{"formula": "Sn2CSi5", "sg": "Cmm2, #35", "case": "-2.25% uniaxial strain along [010]", "xc": "PBE0", "remark": "doubtful: the k-points may have missed a band edge, or a crossing of bands", "computed E_gap [eV]": 0.38}
{"formula": "Ga2GeSiO7", "sg": "Cm", "xc": "PBE+D3(BJ)", "computed E_gap [eV]": 2.87}
{"formula": "CaPbHf2O6", "sg": "Amm2", "xc": "GGA-PBE", "computed E_gap [eV]": 3.22}
{"formula": "Zn2Al2O5", "sg": "P63/mmc", "xc": "HSE06@PBE", "computed E_gap [eV]": 4.05}
{"formula": "Tl6NbAsSe8", "sg": "P-43m", "case": "-3% biaxial strain in the (001) plane", "xc": "HSE06@PBE", "computed E_gap [eV]": 1.14}
{"formula": "GaAs", "sg": "R-3m", "xc": "HSE06@PBE", "computed E_gap [eV]": 0.76, "expt.": "GaAs (zincblende, F-43m): band gap = 1.42 eV (300 K, spectroscopic ellipsometry)"}
{"formula": "AsSbSTe2", "case": "freestanding sheet, +1.6% biaxial strain in its plane", "xc": "HSE06+D3(BJ)", "computed E_gap [eV]": 1.19}
{"formula": "CoNi2Cu", "sg": "P-6m2, #187", "case": "on the lattice of RuNi2Cu", "xc": "WC", "computed E_gap [eV]": 0.00}
{"formula": "ScCu2InO4", "sg": "C2/m, #12", "case": "-2.25% biaxial strain in the (001) plane", "xc": "optB86b-vdW", "computed E_gap [eV]": 1.32}
{"formula": "Si5Ge3", "sg": "P-43m, #215", "case": "-1.2% biaxial strain in the (111) plane", "xc": "GW (G0W0@PBE)", "computed E_gap [eV]": 0.84}
{"formula": "CdZnS2", "sg": "P3m1, #156", "xc": "HSE06@PBE", "computed E_gap [eV]": 2.29}
{"formula": "Ca2NiWO6", "sg": "I4/m", "case": "on the lattice of Sr2NiWO6", "xc": "GGA-PBE", "computed E_gap [eV]": 0.85}